| formula | space group | case | method | calculated bandgap energy [eV] | measured |
|---|---|---|---|---|---|
| MgCu5 | C2/m | (100) surface, 7.8 Å film | HSE | 0.00 | - |
| In3GaAl4As8 | Pm | - | GW (G₀W₀@r2SCAN) | 1.50 | - |
| ordered Hf0.5Ti0.5Se1.25Te0.75 | Pm | sheet, 1 layer | HSE06+D3(BJ) | 0.00 | - |
| ordered Cd0.2Hg0.8Te | Imm2 | (100) slab, 4.6 Å film | HSE | 2.07 | bulk Cd0.2Hg0.8Te (alloy, F-43m): band gap = 0.15 eV (295 K, standard empirical value) |
| PdNiSn2 | P-3m1 | (10-10) surface, 6.9 Å film | AM05 | 0.00 | - |
| BaSr8Ca4 | - | (100) film, about 7 Å thick (on the ordered crystal's own axes) | HISS | 0.00 | - |
| Rh3Pt | P63/mmc | (0001) slab, 8.8 Å film | HSE | 0.00 | - |
| RbAgInCl6 | C2 | (100) surface, 6.9 Å film | r2SCAN+D3(BJ)-ATM | 0.00 | - |
| InAl3Ga2Te3Se3 | Cm | - | r2SCAN+D3(BJ) | 1.60 | - |
| scotlandite (lead(II) sulfite) | - | (010) slab, 5.3 Å film | HSE06@PBE | 4.43 | - |
| Zr3RhGa5 | P-62m | (10-10) surface, 5.7 Å film | HSE | 0.00 | - |
| MoRuAl | I4mm | - | HSE12s | 0.00 | - |
| Cu2RhI6 | R-3 | - | r2SCAN+SOC | 0.00 | - |
| Ti3AgS6 | R-3 | - | r2SCAN+D3(BJ)-ATM | 0.00 | - |
| Cu8Al | - | (100) film, about 8 Å thick ({110} on the underlying cubic axes), with Ag for the outermost Cu | LDA | 0.00 | - |
| NbNi2Al | P4/mmm | (110) slab, 9.8 Å film | HISS | 0.00 | bulk NbNi2Al (Heusler, Fm-3m): band gap = 0 eV (a metal, no gap) |